DFT results

## AuCu3-type LaPd3
DFT-r2SCAN results
volume per atom: 18.5 Å3/atom
lab value: volume 18.85 Å³/atom (diffraction)

## CuBS2 (space group #4), -0.75% uniaxial strain parallel to [001]
DFT-HSE06 results
volume per atom: 16.1 Å3/atom

## Mg6MnAs2 (space group #189), +0.75% uniaxial strain parallel to [0001]
TM results
volume per atom: 19.5 Å3/atom

## Cr4WC4N (space group #166)
DFT-r2SCAN results
volume per atom: 9.3 Å3/atom